{"formula": "TiTc2N4", "sg": "Pnnm", "xc": "r²SCAN", "remark": "the magnetic order is undecided", "largest local moment [μ_B]": 0.27, "saturation magnetization [T]": 0.00, "abs(P(E_F)) [%]": 0.00, "lowest energy among non-FM spin configurations, referenced to FM [meV per magnetic atom]": -5}
{"formula": "BiAlO3", "sg": "Pcca, orthorhombic", "xc": "HSE", "computed minimum direct energy gap [eV]": 3.56, "mass per unit volume [g/cm^3]": 7.05, "decomposition energy ΔE_d (compound minus competing phases) [meV/atom]": 49, "measured": "BiAlO3 (perovskite, R3c): density 8.201 g/cm³ (from unit-cell volume)"}
{"formula": "In2Se", "sg": "P-3m1", "case": "(02-21) surface", "xc": "r2SCAN+rVV10", "work function [eV]": 3.76}
{"formula": "CdInPSe", "sg": "R3m, rhombohedral", "xc": "r2SCAN+rVV10", "bulk modulus B_0 [GPa]": 62}
{"formula": "Cs8W3TeO16", "sg": "Pm, monoclinic", "case": "neutral O vacancy defect, O-rich", "xc": "r²SCAN", "ΔE_f [eV]": 1.14}
{"formula": "Ti2Ru4AlSi", "sg": "P4/mmm", "xc": "r²SCAN", "mass per unit volume [g/cm^3]": 8.50, "decomposition energy ΔE_d (compound minus competing phases) [meV/atom]": -9, "cohesive energy E_c [eV per atom]": 6.26, "electronic density of states at the Fermi level N(E_F) [per eV per atom]": 0.57}
{"formula": "ScCo2B2", "sg": "I4/mmm", "case": "(001) surface, another cut, no spin", "xc": "r²SCAN", "specific surface energy [J/m^2]": 2.36}
{"formula": "Ni8PdPt3Ir4O32", "sg": "Pmm2, orthorhombic", "xc": "r²SCAN", "mean atomic volume [A^3/atom]": 9.9}
{"formula": "Rb6Ta5V5O28", "sg": "Pm, monoclinic", "xc": "r²SCAN", "formation enthalpy [eV per atom]": -2.75}
{"formula": "BaCuO2", "sg": "Cmcm", "case": "(131) surface", "xc": "r2SCAN+U", "specific surface energy [J/m^2]": 0.83}
{"formula": "HgBe3Te4", "sg": "P-4m2", "xc": "G0W0 with spin-orbit coupling", "computed band gap [eV]": 1.84}
{"formula": "Na2Pt(OH)6", "sg": "P-3, trigonal", "xc": "r2SCAN+rVV10", "mean atomic volume [A^3/atom]": 8.7, "measured": "volume 9.33 Å³/atom (diffraction)"}
{"formula": "TlFe(CO3)(SeO3)", "sg": "R-3", "case": "(0001) surface", "xc": "r2SCAN+U+rVV10", "specific surface energy [J/m^2]": 0.30}
{"formula": "Sc3Hf2Ga3", "sg": "P6_3/mcm, hexagonal", "xc": "r²SCAN", "mean atomic volume [A^3/atom]": 20.5}
{"formula": "Pb(CO3)2", "sg": "R-3, rhombohedral", "xc": "HSE", "computed minimum direct energy gap [eV]": 3.67, "computed electronic band gap E_g with SOC included [eV]": 2.86}
{"formula": "PbHg3In2Te8", "sg": "P-4, tetragonal", "xc": "HSE", "computed minimum direct energy gap [eV]": 0.24}